{"formula": "germanium disulfide", "sg": "P42/nmc, #137", "case": "-1.5% biaxial strain in the (001) plane", "xc": "PET-MAD-S 1.6+D3(BJ) (machine-learned potential)", "E(ε) − E(0) [meV atom⁻¹]": 4.054, "mean in-plane stress (negative in compression) [GPa]": -1.981}
{"formula": "MoTeSe", "case": "two-dimensional structure", "xc": "GGA-PBEsol", "ionization potential (IP) [eV]": 5.05}
{"formula": "CsGeBrI2", "sg": "P4/mmm", "case": "on the lattice of CsGeClI2", "xc": "r²SCAN", "B0 [GPa]": 27}
{"formula": "Ca3PCl3", "sg": "Pm-3m, #221", "xc": "GGA-PBEsol", "unit cell dimension a [Å]": 5.626, "volumetric mass density [g cm⁻³]": 2.402, "avg. NN distance rNN [Å]": 2.813, "shortest Cl–neighbor distance in the first coordination shell [Å]": 2.813, "distance from Cl to its farthest first-shell neighbor [Å]": 2.813, "measured": "a = 5.683 Å (diffraction)"}
{"formula": "PHF2", "sg": "P212121, #19", "case": "-2% biaxial strain in the (001) plane", "xc": "rev-vdW-DF2", "remark": "doubtful", "electron band mass [m₀]": 0.95}
{"formula": "W5Co", "sg": "Cmmm, #65", "xc": "WC", "net spin moment [μ_B/atom]": 0.27}
{"formula": "In3GaP4", "sg": "Amm2", "case": "at 6 GPa", "xc": "GGA-PBE", "theoretical band gap [eV]": 0.79, "measured": "In0.75Ga0.25P (P63mc): band gap 1.6 eV (nanostructure, 10 K, photoluminescence assigned to band-to-band emission)"}
{"formula": "ordered Cd0.5Hg0.5Se", "sg": "R3m, #160", "case": "-1% biaxial strain in the (0001) plane", "xc": "GGA-PBEsol", "V/N [A^3/atom]": 28.2}
{"formula": "dinickel phosphide", "sg": "Pnma, #62", "xc": "GGA-PBEsol", "volumetric mass density [g cm⁻³]": 7.581, "avg. NN distance rNN [Å]": 2.199, "unit cell dimension a [Å]": 5.641, "unit-cell parameter b [Å]": 3.486, "lattice parameter c [Å]": 6.610, "average distance from the Ni site to its first coordination shell [Å]": 2.561, "measured": "Ni2P (P-62m): density 7.2 g/cm³ (pycnometry)"}
{"formula": "ordered Mg0.5Cd0.5S0.5Se0.5", "sg": "P3m1, #156", "case": "+2.4% biaxial strain in the (10-10) plane", "xc": "WC", "theoretical band gap [eV]": 1.00}
{"formula": "ordered SnHf0.5Ti0.5O3", "sg": "P4/mmm, #123", "xc": "r²SCAN", "remark": "doubtful", "electron band mass [m₀]": 0.78}
{"formula": "InTe", "case": "sheet", "xc": "HSEsol", "theoretical direct gap Eg,dir [eV]": 2.398}